DFT results

formula & space group & system & method & remark & result & experiment \\
\hline
ZrAuGe & P-6m2 & - & r²SCAN & - & formation energy per atom -0.54 eV atom⁻¹ & - \\
BaIn$_{2}$S$_{2}$Se$_{2}$ & Cccm & - & PET-OMAD-S (machine-learned potential) & - & lowest Γ-point phonon frequency excluding acoustic modes (imaginary reported as negative) 41.12 cm-1; lattice thermal conductivity (κ$_{xx}$ + κ$_{yy}$ + κ$_{zz}$)/3 at 300 K 2.001 W/m-K; Tr(κ$_{L}$)/3 at 300 K with zero isotopic mass variance 2.016 W/m-K & - \\
GaAs & P42/mnm & +2.4% biaxial strain in the (001) plane & LDA & - & cell volume per atom 24.3 Å³ per atom & unstrained GaAs (F-43m): volume = 22.59 Å³/atom (diffraction) \\
La$_{2}$Br$_{4}$ICl & Amm2 & - & r²SCAN & doubtful & hole effective mass (harmonic mean over directions) 1.435 m_0 & - \\
GaZrCN & R3m & - & PBEsol & - & formation energy per atom -0.41 eV atom⁻¹ & - \\
Ti4Pd3PtGe4 & P-43m & - & rev-vdW-DF2 & - & formation energy per atom -0.65 eV atom⁻¹ & - \\
MgBeZn$_{2}$Te$_{4}$ & R3m & (10$\bar{1}$0) plane strained biaxially by -0.8% & HSE06 & - & lowest Γ-point phonon frequency excluding acoustic modes (imaginary reported as negative) 33.51 cm-1 & - \\
Ba$_{2}$CrSbO$_{6}$ & Fm$\bar{3}$m & - & r²SCAN & doubtful & hole effective mass (harmonic mean over directions) 2.692 m_0 & - \\
Pd$_{5}$AuIn$_{2}$ & I4/mmm & - & PBEsol & without LO-TO splitting & maximum zone-center phonon frequency (no LO-TO splitting) 203 cm-1 & - \\
Ba$_{4}$Sc$_{4}$AsP$_{3}$ & I4mm & - & r²SCAN & - & formation energy per atom -1.11 eV atom⁻¹ & - \\
Li$_{2}$HgTe$_{2}$ & I4/mmm & - & MACE-MPA-0 (machine-learned potential) & - & cell volume per atom 30.9 Å³ per atom & - \\
CoCu5Al6 & C2/m & - & PBEsol & - & density ρ 5.942 g/cm3; mean nearest-neighbor separation 2.508 Å; lattice parameter a 8.268 Å; b-axis lattice constant 5.875 Å; c lattice constant 6.497 Å; angle between the a and c axes of the conventional cell 107.5 ° & - \\
ordered AlP$_{0.8}$As$_{0.2}$ & Imm2 & pressurized to 8 GPa & GFN1-xTB (tight binding) & - & cell volume per atom 19.6 Å³ per atom & - \\
Ba$_{2}$TiSnO$_{6}$ & Fm$\bar{3}$m & pressurized to 6 GPa & PBEsol & - & calculated electronic band gap 3.21 eV & - \\
VTa$_{2}$NbC$_{4}$ & P4/mmm & - & PBEsol & - & electronic DOS in a window of about ±0.2 eV centered on the Fermi energy 0.431 states/eV per atom; G$_{VRH}$ 223.4 GPa; Young's modulus E in the Hill approximation 546.3 GPa; C$_{11}$ 625.1 GPa; C$_{12}$ 249.8 GPa; C$_{13}$ 117.4 GPa & - \\
BSi2As & I-42d & - & PBEsol & - & C$_{44}$ 102.5 GPa; ν$_{VRH}$ 0.200; empirical Vickers hardness estimate 12.65 GPa; v$_{L}$ (polycrystal) 7.826 km s⁻¹; v$_{t}$ (polycrystal) 4.795 km s⁻¹; Debye temperature Θ$_{D}$ from the average sound velocity 623.3 K & - \\
BaSrAl2Ga2O8 & P-3 & +1% biaxial strain in the (0001) plane & DD-RSH-CAM & - & calculated electronic band gap 7.40 eV & - \\
sinoite (Si$_{2}$N$_{2}$O) & - & -1.5% uniaxial deformation along [001] & PBEsol & - & strain energy 2.635 meV/atom; applied uniaxial stress (σ > 0 for tension) -4.454 GPa & - \\
Sc3InAlN5 & I4mm & - & PBEsol & doubtful: the gap is so narrow that the bands may be inverted & hole effective mass (harmonic mean over directions) 0.340 m_0 & - \\
TiSiC$_{2}$ & P$\bar{4}$m2 & +1% uniaxial deformation along [001] & evGW0@r2SCAN & - & calculated electronic band gap 0.93 eV & - \\
MgCdZn$_{2}$O$_{4}$ & P$\bar{4}$2m & - & r²SCAN & - & hole effective mass (harmonic mean over directions) 0.674 m_0 & - \\
Ba$_{3}$AsCl$_{3}$ & Pm$\bar{3}$m & - & N12 & - & C$_{44}$ 11.44 GPa; ν$_{VRH}$ 0.255; v$_{L}$ (polycrystal) 3.692 km s⁻¹; v$_{t}$ (polycrystal) 2.117 km s⁻¹; Debye temperature Θ$_{D}$ from the average sound velocity 209.3 K & - \\
AlNbO$_{4}$ & P2/c & - & SOGGA & - & formation energy per atom -2.86 eV atom⁻¹ & - \\
Al4PAs2Sb & I-42m & +2% uniaxial strain along [100] & r²SCAN & - & lowest Γ-point phonon frequency excluding acoustic modes (imaginary reported as negative) 98.04 cm-1; lattice thermal conductivity (κ$_{xx}$ + κ$_{yy}$ + κ$_{zz}$)/3 at 300 K 40.20 W/m-K; κ$_{ph}$(300 K) perpendicular to the c axis 41.25 W/m-K; lattice thermal conductivity κ$_{L}$ along c at 300 K 38.11 W/m-K; Tr(κ$_{L}$)/3 at 300 K with zero isotopic mass variance 40.79 W/m-K & - \\